First-principles data

Fe(101̄0) surface (#191), slab thickness = 4.5 Å by LDA (remark: doubtful: it includes the strain energy of another functional's geometry) => surface energy 3.84 J m⁻²; vs observed: Fe (δ, Im-3m): mean surface energy 1.91 J/m² (at melting point, in argon, zero creep)
ZrTi₄N₂ (#166), Fe incorporated on the Ti sublattice (FeTi) (site 2 of 2), 1/16 substitution by r²SCAN => substitutional energy 1.97 eV
Fe₂CoSn (#216), neutral Sn-on-Co antisite defect (SnCo), relative to the pure elements, supercell of 32 atoms by GGA-PBEsol => formation energy E_f 2.84 eV
HfZr₂Se₃S₃ (#8) by SevenNet-l3i5 (machine-learned potential) (remark: doubtful: it includes the strain energy of another functional's geometry) => E_f -1.42 eV/atom
CoNi₂Cu₂ (#5) by r²SCAN => unit-cell parameter a 4.340 Å, unit-cell parameter b 12.38 Å, c-axis lattice parameter 2.480 Å, mass density 9.212 g cm⁻³, mean nearest-neighbour distance 2.463 Å, mean Cu–neighbor distance (12 nearest neighbors) 2.493 Å
HfCoAl(101̄0) surface (#189), slab thickness = 17.7 Å by r²SCAN => surface energy 2.41 J m⁻²
Hf₅S₅Se₃Te₂ (#8), neutral S-site vacancy (VS) (site 3 of 5), relative to the pure elements, supercell of 30 atoms by PET-MAD-S 1.6+D3(BJ) (machine-learned potential) => formation energy E_f 4.36 eV
SnGeS₂Se₂ (#16) by r2SCAN+D3(BJ) => mass density 3.909 g cm⁻³, mean nearest-neighbour distance 2.333 Å, unit-cell parameter a 6.155 Å, unit-cell parameter b 6.272 Å, c-axis lattice parameter 9.098 Å, mean Sn–neighbor distance (4 nearest neighbors) 2.478 Å
LaYBi₂ (#166), Si incorporated on the Bi sublattice (SiBi), 1/14 substitution by r²SCAN => unit-cell parameter a 4.574 Å, c-axis lattice parameter 22.33 Å, average distance from the dopant site to its 6 nearest neighbors 3.071 Å, change in average atomic volume -1.422 %
K₅AuP₂(112̄0) surface (#166), slab thickness = 13.9 Å by mBEEF (remark: doubtful: it includes the strain energy of another functional's geometry) => surface energy 0.42 J m⁻²
MnFe₃PtNi₃(110) surface (#99), slab thickness = 3.7 Å by WC => E_vac − E_F 4.46 eV
InAl₃PAs₃(112̄0) surface (#156), slab thickness = 8.1 Å by GGA-PBEsol => calculated band gap 1.56 eV
HfTi₄NbN₆ (#6), Zr incorporated on the Ti sublattice (ZrTi) (site 4 of 4), 1/8 substitution by HSE06 => substitutional energy 0.22 eV
M'-YTaO₄ (#13), Se incorporated on the O sublattice (SeO) (4-fold site), doped with 12.5% selenium by HSE06 => calculated largest E_g near the Fermi energy 4.206 eV, calculated HOMO-LUMO energy gap ΔE_HL 4.206 eV; vs observed: YTaO4 (P2/c): optical gap 5.1 eV (at an unstated temperature, from absorption and luminescence, on a powder)
V₇Ru (#139) by GGA-PBEsol => V/N 12.9 Å³ per atom
Sr₂SnI₆ (#166) by r2SCAN-L => calculated largest E_g near the Fermi energy 2.024 eV, calculated HOMO-LUMO energy gap ΔE_HL 2.024 eV
Sc3Ta2NbC6, (010) film, about 14 Å thick ({11-20} on the underlying hexagonal axes), with Zr for the outermost Sc by HSE06 => calculated band gap 0.00 eV
MnAu₂Zn, (110)-cut slab, t ≈ 9 Å, outermost Au atoms replaced with Pd by HSE06 => average DOS within approximately ±0.2 eV of the Fermi level 0.337 states/eV per atom, spin polarisation in the vicinity of the Fermi level -15.35 %, maximum site-projected spin moment 4.576 Bohr magnetons
Sc₄RuRh₂Sn (#166), In incorporated on the Sn sublattice (InSn), 1/4 substitution by r²SCAN => unit-cell parameter a 4.634 Å, c-axis lattice parameter 23.11 Å, average distance from the dopant site to its 14 nearest neighbors 3.100 Å, change in average atomic volume -0.111 %
Pd5PtGe3 (Amm2) by r²SCAN => bulk modulus K 174 GPa
AuSnSb₂(100) surface (#65), slab thickness = 11.8 Å by HSE06 => E_vac − E_F 4.11 eV
PtCu2Al (F-43m), (110) surface, 8.4 Å film by SOGGA (remark: doubtful: it includes the strain energy of another functional's geometry) => surface energy 1.74 J m⁻²
Sr₃Al₂Hf₃O₁₂ (#146), neutral Al-site vacancy (VAl) (site 1 of 2), supercell of 40 atoms by GGA-PBEsol => total magnetic moment per cell 3 Bohr magnetons, maximum site-projected spin moment 0.449 Bohr magnetons
FePt5Zn4 (P4/mmm) by BEEF-vdW => magnetization M 0.35 μB per atom